First-principles data

Within GGA-PBE, YGa3O6 [R3] (remark: doubtful) is found to have a harmonic mean of the directional hole effective masses of 2.873 mₑ.

Within r²SCAN, cubic CsPbBr3 [Pm-3m] (-1.6% uniaxial strain along [111]) is found to have a harmonic mean of the directional hole effective masses of 0.176 mₑ, an E(ε) − E(0) of 0.476 meV atom⁻¹ and a tension-positive uniaxial stress of -0.214 GPa. When unstrained CsPbBr3 (Pnma) is measured, the hole mass is 0.26 m_e (angle-resolved photoelectron spectroscopy).

ordered Mg0.5Zn0.5Si0.5Ge0.5O3 [R3] (+3% equibiaxial strain in (0001), other strain components zero) was studied in GGA-PBE (remark: doubtful), where its harmonic mean of the directional hole effective masses equals 3.757 mₑ and its E(ε) − E(0) equals 25.91 meV atom⁻¹.

Within vdW-DF2, ordered Li2Si0.5Ge0.5O3 [Cm] (under uniaxial strain of +1.2% in the [001] direction) is found to have a harmonic mean of the directional hole effective masses of 3.008 mₑ, an E(ε) − E(0) of 0.541 meV atom⁻¹ and a tension-positive uniaxial stress of 1.316 GPa.

Within GLLB-SC, alpha-lithia (at 1.5 gigapascals) is found to have a harmonic mean of the directional hole effective masses of 1.270 mₑ.

ordered Sc0.6In0.4N [R-3m] was studied in vdW-DF-C09, where its harmonic mean of the directional hole effective masses equals 0.411 mₑ.

Within GGA-PBEsol, K5AgS3 [P-62m] (remark: doubtful) is found to have a harmonic mean of the directional hole effective masses of 4.045 mₑ.

Within GGA-PBEsol, ordered Sn0.5GeSi1.5N4 [C2] ((001) plane strained biaxially by +2%) (remark: doubtful) is found to have a harmonic mean of the directional hole effective masses of 1.387 mₑ.